Computed values

GaAuZn2Te4 [I-42m] | r²SCAN | volume 29.3 Å³ per atom
Bi5AgTe2 [P-3m1] | r²SCAN+rVV10 | volume 33.3 Å³ per atom
In2Ag [Cmce], no spin | r²SCAN | volume 23.2 Å³ per atom [measured: In2Ag (I4/mcm): volume 22.17 Å³/atom (diffraction)]
Nb9PS8 [P-6m2] | r²SCAN | volume 15.7 Å³ per atom
Ni2ZnSeO6 [Cm] | r²SCAN+U | volume 11.0 Å³ per atom
LuBO3 [Cmcm] | r²SCAN+rVV10 | volume 10.4 Å³ per atom [measured: LuBO3 (R-3c): volume 11.31 Å³/atom (diffraction)]
Tb2MnVO8 [I-4m2] | r²SCAN | volume 13.3 Å³ per atom
V4CN2 [Cmmm] | r²SCAN | volume 9.6 Å³ per atom